{"formula": "Ga2S3", "sg": "R-3c", "xc": "PET-OMAD-S (machine-learned potential)", "volume [Å3/atom]": 18.0, "experimental value": "Ga2S3 (Cc): volume = 21.34 Å³/atom (294 K, diffraction)"}
{"formula": "SrCaRu2O6", "sg": "I-42m", "case": "biaxially strained by -0.8% in the (001) plane", "xc": "r²SCAN", "net magnetization [μ_B/atom]": 0.40}
{"formula": "Tm6Co2Ga", "sg": "Immm", "xc": "GGA-PBE", "a-axis lattice constant [angstrom]": 9.111, "b lattice parameter [angstrom]": 9.379, "unit cell dimension c [angstrom]": 9.720}
{"formula": "NbAs", "sg": "I41md", "xc": "PET-OMAD-S (machine-learned potential)", "VRH shear modulus G [GPa]": 74.95, "E_VRH [GPa]": 193.7, "elastic constant C11 [GPa]": 241.5, "elastic constant C12 [GPa]": 147.6, "elastic constant C13 [GPa]": 111.0, "elastic constant C33 [GPa]": 195.4}
{"formula": "GdPtHgAg", "sg": "F-43m", "xc": "GGA-PBE", "net magnetization [μ_B/atom]": 1.78}
{"formula": "GeSb2Te4", "sg": "R-3m", "case": "biaxially strained by +1% in the (0001) plane", "xc": "r²SCAN", "remark": "doubtful", "DOS within ~0.2 eV of EF [states/eV per atom]": 0.340}
{"formula": "Zn2Sn3O8", "sg": "P63mc", "xc": "SevenNet-0 (machine-learned potential)", "volume [Å3/atom]": 12.7}
{"formula": "ordered Hg0.5Zn0.5S", "sg": "P3m1", "xc": "SevenNet-l3i5+D3(BJ) (machine-learned potential)", "volume [Å3/atom]": 22.6}
{"formula": "Al2SeS", "sg": "P-6m2", "case": "+1.5% biaxial strain in the (0001) plane", "xc": "PBEsol+D3(BJ)", "direction-averaged hole mass mh (harmonic mean) [m₀]": 0.418, "total energy per atom referenced to zero strain [meV atom⁻¹]": 3.607, "mean biaxial stress (tension positive) [GPa]": 1.834}
{"formula": "fluorite-type PtSn2", "xc": "GGA-PBE", "volume [Å3/atom]": 23.3, "experimental value": "volume = 22.25 Å³/atom (diffraction)"}
{"formula": "TiTaW2N4", "sg": "P3m1", "xc": "RPBE", "DOS within ~0.2 eV of EF [states/eV per atom]": 0.496}
{"formula": "ordered Ge0.5Sn0.5N", "sg": "R-3m", "xc": "optB88-vdW", "calculated bandgap energy [eV]": 0.00}